Crystal & Symmetry & System & Functional & Remark & Result & experiment \\
\hline
FeNiSb & P-62m & - & GGA-PBEsol & not the ground state & volume 14.5 Å³/atom & - \\
C6H4Br2O2S & Pc & - & r2SCAN+D3(BJ)-ATM & - & volume 13.7 Å³/atom & - \\
CoNi5 & P-62m & +2% equibiaxial strain in (0001) & CHGNet 0.3.0 (machine-learned potential) & - & energy relative to the unstrained cell 8.277 meV/atom; mean in-plane stress, positive in tension 5.665 GPa & - \\
bismuth telluride & P-3m1 & - & DFT-LDA & - & electron effective mass 0.10 m_e & Bi2Te3 (tetradymite, R-3m): electron mass = 0.58 m_e (density-of-states) \\
Rh4NiCu & P3m1 & -0.8% uniaxial strain along [0001] & SCAN+rVV10 & - & magnetic moment 0.38 μB/atom & - \\
beryllium telluride & F-43m & - & M08-SO & - & calculated smallest direct gap 6.400 eV & smallest direct gap = 4.1 eV (298 K) \\
ScRuAl5 & P4/mmm & - & r2SCAN meta-GGA & - & volume 16.9 Å³/atom & - \\
titanium monosulfide & P-6m2 & at 4 GPa & DFT-LDA & - & volume 13.7 Å³/atom & TiS (R-3m) at ambient pressure: volume = 14.86 Å³/atom (diffraction) \\
HfZr3O8 & R-3m & - & LMBJ & - & hole mass (harmonic mean over directions) 0.769 m_e & - \\
Mn4RuGe & Cmmm & - & r2SCAN meta-GGA & - & calculated band gap 0.00 eV & - \\
In2TiFCl4 & P4/mmm & - & GGA-PBEsol & - & formation energy -1.52 eV/atom & - \\
2H-TaS2 & P63/mmc & -1.2% uniaxial strain along [1-100] & r2SCAN+rVV10 & - & density of states within about 0.2 eV of the Fermi level 0.747 states/eV per atom; energy relative to the unstrained cell 1.572 meV/atom; uniaxial stress, positive in tension -2.255 GPa & - \\